First-principles data

C4H6Cl10Si4 (P-1), at 2 GPa by r²SCAN+D3(BJ) -> cell volume per atom 16.4 Å³ per atom; vs observed: C4H6Cl10Si4 (P-1) at ambient pressure: volume 18.94 Å³/atom (293 K, diffraction)
Ga2La (P6/mmm), -2% strain applied along the [1-100] axis by HSE (remark: without LO-TO splitting) -> highest-frequency Γ mode without LO–TO splitting 261 cm^-1
ScPd2Co (P4/mmm) by GGA-PBEsol -> compression modulus 163 GPa
In7NAs6 (R3m) by r²SCAN -> cell length a 4.218 Å, unit cell dimension c 72.40 Å, calculated density 5.659 g/cm3, average nearest-neighbour interatomic distance 2.539 Å
Al5NiRu4 (C2/m) by GGA-PBEsol -> E_form -0.68 eV per atom
C3H9BrSn (P21/m) by rVV10 (remark: doubtful) -> reciprocal of the direction-averaged inverse hole effective mass 2.591 m_e
ZnAg2SiSe2Te2 (C2), +2% strain applied along the [100] axis by GGA-PBEsol (remark: doubtful: the gap is so narrow that the bands may be inverted) -> reciprocal of the direction-averaged inverse hole effective mass 0.304 m_e
C5H5NO (P4_12_12), at 4 GPa by HSE06+D3 -> cell length a 5.334 Å, unit cell dimension c 13.07 Å, calculated density 1.698 g/cm3, average nearest-neighbour interatomic distance 1.114 Å, shortest bond length from C to its first coordination sphere 1.076 Å, maximum distance from C to its first-shell neighbors 1.081 Å; vs observed: C5H5NO (P41212) at ambient pressure: a = 5.663, c = 13.645 Å (295 K, diffraction)
Ba2GeTe3 (P-3m1) by GGA-PBEsol -> C13 31.07 GPa, C33 58.91 GPa, C44 33.32 GPa, ν_VRH 0.270, polycrystalline longitudinal sound velocity 3.413 km s⁻¹, vt (polycrystal) 1.915 km s⁻¹
K2Mg2SbBi (I-4m2) by MACE-MPA-0 (machine-learned potential) -> compression modulus 22 GPa
ordered In0.5Al0.5P (P-4m2), +1% strain applied along the [001] axis by r²SCAN -> elastic strain energy 0.536 meV per atom, longitudinal stress in uniaxial tension (+) or compression (−) 0.766 GPa
SbTeBr (P3m1), with the lattice vectors of SbSeBr by TM -> calculated band gap Eg 0.86 eV
1T-WSe2 by HSE06+D3(BJ) -> calculated band gap Eg 0.00 eV; vs observed: WSe2 (P63/mmc): band gap 1.21 eV (indirect, bulk)
C4H6N4O4 (R-3), at 2 GPa by MACE-MPA-0+D3(BJ) (machine-learned potential) -> cell volume per atom 9.0 Å³ per atom; vs observed: C4H6N4O4 (R-3) at ambient pressure: volume 9.41 Å³/atom (293 K, diffraction)
SiSb4Se7 (P-3m1) by GW (G0W0@HSE06) (remark: doubtful) -> calculated band gap Eg 0.33 eV
AlRh7 (Fm-3m) by r²SCAN -> cell length a 7.596 Å, calculated density 11.33 g/cm3, average nearest-neighbour interatomic distance 2.686 Å, shortest bond length from Rh to its first coordination sphere 2.686 Å, maximum distance from Rh to its first-shell neighbors 2.686 Å
Al2PtTi6 (P-62m) by MACE-MPA-0 (machine-learned potential) -> cell volume per atom 16.9 Å³ per atom
NiRu4V5 (P4/mmm) by GGA-PBEsol -> E_form -0.19 eV per atom
In2ZnGeO6 (R3), -1.6% strain applied along the [0001] axis by GW (G0W0@r²SCAN) -> calculated smallest valence-to-conduction band gap at the same k-point 3.547 eV
Ge2SeTe, sheet, +1.5% biaxial strain in its plane by GGA-PBEsol (remark: without LO-TO splitting) -> highest-frequency Γ mode without LO–TO splitting 228 cm^-1
ZnBa2TeO6 (R-3m) by HSE -> cell volume per atom 14.1 Å³ per atom
TaAlSr2O6 (P4/mmm), relaxed from P4/mmm polymorph 2 by r²SCAN -> cell volume per atom 12.1 Å³ per atom
ordered Ba1.5Ca0.5HfSe4 (P-3m1) by HSE -> calculated smallest valence-to-conduction band gap at the same k-point 2.586 eV, reciprocal of the direction-averaged inverse hole effective mass 0.738 m_e
TiCaS3 (Pm-3m) by r²SCAN -> power reflection coefficient at 589 nm 52.80 %, 589 nm refractive index 4.341, extinction coefficient k at 589 nm 2.874, 193 nm refractive index 1.252, extinction coefficient k at 193 nm 1.207
CuPt5Co4 (P4/mmm) by EAM (force field) -> C44 94.26 GPa, ν_VRH 0.371, polycrystalline longitudinal sound velocity 4.356 km s⁻¹, vt (polycrystal) 1.970 km s⁻¹, Debye temperature ΘD from the average sound velocity 282.3 K
Ta2ScLuN4O2 (Fmm2) by HSE -> calculated smallest valence-to-conduction band gap at the same k-point 2.212 eV, reciprocal of the direction-averaged inverse hole effective mass 0.427 m_e, median of the energy distribution of optical transitions 5.852 eV
ordered PbZr0.5Ti0.5O3 (Pmm2), biaxial ε∥ = +0.75%, (001) plane by GGA-PBEsol (remark: doubtful) -> effective mass of electrons 1.03 m_e
SnNiLaSi (Cmcm) by SevenNet-0 (machine-learned potential) -> cell volume per atom 20.7 Å³ per atom
CsGeO6Cl (P312) by GGA-PBEsol (remark: doubtful: two programs disagree under PBEsol) -> reciprocal of the direction-averaged inverse hole effective mass 5.371 m_e
SnRbCsI6 (P4_2/mmc) by GGA-PBEsol -> cell volume per atom 42.3 Å³ per atom
Ge3Se2S (Amm2), biaxial ε∥ = +0.8%, (001) plane by r²SCAN-L -> density of states within about 0.2 eV of the Fermi energy 0.066 states/eV per atom
MoTi3HfS10 (P3m1) by MS-B86bl (remark: doubtful: it includes the strain energy of another functional's geometry) -> E_form -1.11 eV per atom